NaBaAs in F-43m, in the unit cell of NaBaSb / MS2 / theoretical min. direct gap 1.373 eV
Sr2ZnS2F2 in P-4m2 / LDA / theoretical min. direct gap 2.712 eV
hexagonal GaN, uniaxial [1-100] strain of -2.4% / PBEsol+D3 / theoretical min. direct gap 1.879 eV; vs experimental value: unstrained GaN (2H, P63mc): band gap 3.4 eV
Cs3Au2I in P4/mmm / HSE06 / theoretical min. direct gap 2.611 eV
ScGa4N5 in I-4m2, on the lattice of ScAl4N5 / HSE06 / theoretical min. direct gap 3.642 eV
BeCd2Te3 in Cmc21, on the lattice of BeHg2Te3 / B1WC / theoretical min. direct gap 2.231 eV
LuSc3S4F4 in I4mm, +2.25% biaxial strain in the (110) plane / PBEsol / theoretical min. direct gap 0.504 eV
Ga2Al3P3Sb2 in Imm2 / HSE06 / theoretical min. direct gap 1.496 eV
scheelite-type ScVO4, +1% equibiaxial strain in (110) / TASK / theoretical min. direct gap 3.049 eV; vs experimental value: unstrained ScVO4 (I41/amd): optical gap 3.49 eV (77 K, lowest band of the luminescence excitation spectrum)
SrIn2I4 in C2/m, -2.4% biaxial strain in the (010) plane / rVV10 / theoretical min. direct gap 2.366 eV
Sn3GeSe4 in Pm, uniaxially strained by -2.25% along [010], zero transverse strain / HSE06 / theoretical min. direct gap 1.371 eV
InBiO4 in P2/c, in the unit cell of YBiO4 / r²SCAN0 / theoretical min. direct gap 1.768 eV
CaZrO3 in Pm-3m, in the unit cell of CaGeO3 / HISS / theoretical min. direct gap 5.784 eV
YIn2GaN4 in P3m1, in the unit cell of ScIn2GaN4 / TPSSh / theoretical min. direct gap 1.419 eV
BaBO3 in P1, at 4.5 GPa / HSE06 / theoretical min. direct gap 5.724 eV
Mg2Cd3Te5 in R3m / HSE06 / theoretical min. direct gap 2.012 eV; vs experimental value: Cd0.6Mg0.4Te (alloy, F-43m): band gap 2.35 eV (film, 5 K)
TiSi2C3 in P63mc, uniaxial [0001] strain of +3% / ωB97X / theoretical min. direct gap 6.683 eV
Li2O in P42/mnm / LDA (VWN) / theoretical min. direct gap 3.449 eV
La4S2TeSeH4 in C2/m, +0.75% equibiaxial strain in (010) / r²SCAN+D4 / theoretical min. direct gap 2.395 eV
RbK4CuO2S in P4/mmm / PBEsol / theoretical min. direct gap 1.235 eV
BaZn2N2 in P-3m1 / PBEsol / theoretical min. direct gap 0.830 eV
Cs2PbBr4 in C2/m, +2% equibiaxial strain in (010) / HSE06 / theoretical min. direct gap 3.983 eV
Na2BiIO6 in Fm-3m / HSE06 (remark: doubtful: two programs disagree under PBEsol) / theoretical min. direct gap 3.591 eV
AgP2 in P21/c / TASK / theoretical min. direct gap 1.179 eV